## As$_2$SiWO$_8$ (Pm)
PBE results
calculated minimum direct band gap: 2.150 eV

## InGa$_3$TeSe$_3$ (P3m1), 1.5 GPa
HSE06+D3(BJ) results
calculated minimum direct band gap: 0.604 eV

## Zn2SSe (R3m)
PBE results
calculated minimum direct band gap: 1.529 eV

## ScGe2SbTe5 (P3m1), -3% biaxial strain in the (0001) plane
HSE06 results
calculated minimum direct band gap: 0.626 eV

## AuAgBrI (P3m1)
PBE+D3(BJ) results
calculated minimum direct band gap: 0.290 eV

## BP (P-6m2)
HSE06@PBE results
calculated minimum direct band gap: 1.236 eV
experimental value: BP (F-43m): smallest direct gap 4.25 eV (film, photo- and electroreflectance)

## LiPSe$_2$ (Cc), +1.6% (100) biaxial strain
HSE06@PBE results
calculated minimum direct band gap: 1.828 eV

## ZnCl$_2$, atomically thin sheet
HSE06 results
calculated minimum direct band gap: 5.854 eV

## Ga$_4$SeS$_3$ (P3m1)
GW (G₀W₀@PBE) results
calculated minimum direct band gap: 2.443 eV

## In$_4$YSc$_3$N$_8$ (P3m1)
revTPSS results
calculated minimum direct band gap: 0.828 eV

## ZnHgSSe (Pmm2), +1.5% biaxial strain in the (001) plane
HSE06 results
calculated minimum direct band gap: 1.097 eV

## InGa$_3$O$_6$ (Cm), -0.5% (010) biaxial strain
HSE06@PBE results
calculated minimum direct band gap: 3.539 eV
experimental value: In0.5Ga1.5O3 (alloy, monoclinic beta-Ga2O3 type (dominant), C2/m): band gap 4.55 eV (film)

## hexagonal Li$_3$Sb (P6$_3$/mmc), 1.5 GPa
GW (G₀W₀@PBE) results
calculated minimum direct band gap: 2.614 eV
experimental value: Li3Sb (Fm-3m): smallest direct gap 3.1 eV (film, optical)

## cubic Cs3Sb (Fm-3m), -3% uniaxial strain along [110]
PBEsol results
calculated minimum direct band gap: 0.859 eV
experimental value: unstrained Cs3Sb (alloy, Fd-3m): band gap 1.6 eV (300 K)

## In6AlGaTe8 (Amm2)
r2SCAN results
calculated minimum direct band gap: 0.417 eV

## Li$_2$PNbS$_6$ (R3), [1-100] axis strained uniaxially by -1%
PBE0@PBE results
calculated minimum direct band gap: 2.273 eV

## Ruddlesden-Popper Ba$_2$PbO$_4$ (I4/mmm)
HSE06@PBE results
calculated minimum direct band gap: 2.883 eV

## Hf$_2$ZrTiO$_8$ (P-42m), +1.5% (001) biaxial strain
HSE06 results
calculated minimum direct band gap: 5.183 eV

## NaLiC$_2$ (Imm2), +1% (010) biaxial strain
B3LYP results
calculated minimum direct band gap: 5.331 eV

## GeSiO$_4$ (Cmmm), +3% (001) biaxial strain
WC results
calculated minimum direct band gap: 2.673 eV

## corundum-type Mg$_4$Ta$_2$O$_9$, -1.2% (11-20) biaxial strain
HSE06@PBE results
calculated minimum direct band gap: 6.072 eV

## rhombohedral Sb₂SSeTe (R3m, no. 160), (0001) biaxial strain, ε_∥ = -2.25%, ε_⊥ = 0
PBE0 results
remark: doubtful: the step to a band edge, which was taken from another method's bands, may not hold here
calculated minimum direct band gap: 0.742 eV

## Ga2InAlAs4 (P3m1)
PBE0 results
calculated minimum direct band gap: 1.327 eV

## NiO$_2$, atomically thin sheet, both in-plane lattice constants changed by +3%
HSE06 results
remark: doubtful: the step to a band edge, which was taken from another method's bands, may not hold here
calculated minimum direct band gap: 2.840 eV